DFT results

Formula; Symmetry; Case; measured; Method; Remark; Result
AgCrTe2; R3m, #160; +3% biaxial strain in the (0001) plane; -; LDA (VWN); -; largest spin moment on one atom 3.134 μB
InNa3O2; Pmmm, #47; -; -; r2SCAN+D4; -; density of states within about 0.4 eV of the Fermi level 0.224 states/eV per atom
PbS2Se2Zr; -; 2D sheet; -; DFT-HSE06; doubtful: this k-mesh is coarse for a metal; work function 6.22 eV
hexagonal sodium bismuthide; P6_3/mmc, #194; -; Na3Bi (6-layer polytype, P63/mmc): band gap = 0.07 eV (film, 3 layers, 4.5 K, scanning tunnelling spectroscopy); HSEsol; -; calculated band gap 0.22 eV
Ba3O9SnTi2; Cmmm, #65; +3.38% shear strain between [010] and [100]; -; rigid-ion Morse (force field); -; "energy relative to the unstrained cell 2.673 meV/atom; shear stress 1.924 GPa"
HfGeO4 (hafnium germanate); I-4m2, #119; -; -; DFT-PBEsol; -; hole mass (harmonic mean over directions) 3.719 m_e
ordered Mg0.4Zn0.6O; Imm2, #44; +3% biaxial strain in the (010) plane; -; DFT-r2SCAN; doubtful; hole mass (harmonic mean over directions) 1.210 m_e
ferroelectric lithium niobate; -; +6.75% shear strain between [1-100] and [0001]; unstrained LiNbO3 (R3c): band gap = 4.0 eV (approximate); HSE06@PBE; -; calculated band gap 5.33 eV
CrN6Nb3Ti2; P3m1, #156; +2% uniaxial strain along [11-20]; -; DFT-PBEsol; -; "density of states within about 0.4 eV of the Fermi level 0.439 states/eV per atom; spin polarisation near the Fermi level -0.97 %; largest spin moment on one atom 2.184 μB; energy relative to the unstrained cell 4.554 meV/atom; uniaxial stress, positive in tension 7.445 GPa"
InPb; Pm-3m; -; -; DFT-PBE; -; "density 9.043 g/cm³; mean distance to the nearest neighbour 3.374 Å; lattice constant a 3.896 Å; mean distance from the In site to its 8 nearest neighbours 3.374 Å"
Ag2FeO2; R-3m, #166; -; -; DFT-PBE; -; net moment 0.26 μB/atom
ordered Hf0.25Zr0.5Ti0.25O2; I-42m, #121; -; -; GW (G0W0@PBE); -; calculated band gap 5.33 eV
Al2PAs; R3m; +1.5% biaxial strain in the (0001) plane; -; GFN1-xTB (tight binding); -; volume 21.9 Å³/atom
Li2ZrF6 (lithium hexafluorozirconate); P-31m, #162; +1% biaxial strain in the (0001) plane, other dimensions held; -; SCAN; doubtful; hole mass (harmonic mean over directions) 2.219 m_e
Sr2ZrSnO6; C2/m; +1.5% biaxial strain in the (001) plane; -; DFT-PBE; -; mean electron mass 0.48 m_e
Mg4ZnO5; I4/m; -; -; DFT-PBEsol; -; mean electron mass 0.32 m_e
Bi2Te4Zn; -; 2D sheet; -; DFT-HSE06; -; calculated band gap 1.03 eV
CdCoCr4O8; F-43m, #216; on the lattice of CoZnCr4O8; -; DFT-r2SCAN; -; net moment 1.07 μB/atom
ordered InP0.4Sb0.6; Imm2, #44; -1% uniaxial strain along [010]; -; DFT-r2SCAN; doubtful: the gap is so narrow that the bands may be crossed or inverted; calculated band gap 0.09 eV
Pb3CdSSe3; R3m; -; -; PET-OMAD-S (machine-learned potential); -; energy of formation -0.52 eV/atom
GaAlPSb; Pmm2; +2% biaxial strain in the (010) plane, other dimensions held; -; DFT-PBEsol; -; "energy relative to the unstrained cell 9.177 meV/atom; mean in-plane stress, positive in tension 2.901 GPa"
WTe2 (tungsten ditelluride); -; 2D sheet, -0.5% biaxial strain in its plane; -; DFT-PBEsol; -; electron affinity 3.47 eV
CGe3Si3Zr; Pmm2, #25; -; -; DFT (LDA); doubtful: it includes the strain energy of another functional's geometry; energy of formation 0.10 eV/atom
CSi6Sn; R3m, #160; +1% biaxial strain in the (0001) plane; -; DFT-PBE; doubtful; density of states within about 0.2 eV of the Fermi level 0.085 states/eV per atom
LaNaO6Zr2; Imm2, #44; +2.4% biaxial strain in the (001) plane; -; DFT-PBEsol; -; volume 13.7 Å³/atom
CCu2N2; I4/mmm, #139; -0.75% biaxial strain in the (100) plane; -; B3LYP; -; calculated band gap 2.06 eV
Cd6S5Se; P3m1, #156; -; -; PBE+D3(BJ); -; calculated smallest direct gap 0.698 eV
HgPb3SeTe3; R3m, #160; -; -; DFT-PBE; doubtful; hole mass (harmonic mean over directions) 0.461 m_e
AlBN2; Pm, #6; +1.2% biaxial strain in the (001) plane; -; HSE06@PBE; -; calculated smallest direct gap 4.483 eV
BGaP2; P-4m2, #115; -; -; DFT-PBEsol; -; bulk modulus 117 GPa
AuNb3; Pm-3n, #223; -3% uniaxial strain along [111]; -; DFT-r2SCAN; -; "energy relative to the unstrained cell 6.158 meV/atom; uniaxial stress, positive in tension -3.987 GPa"
Mo4Si10V; I4/mmm, #139; -; -; SCAN; -; volume 13.2 Å³/atom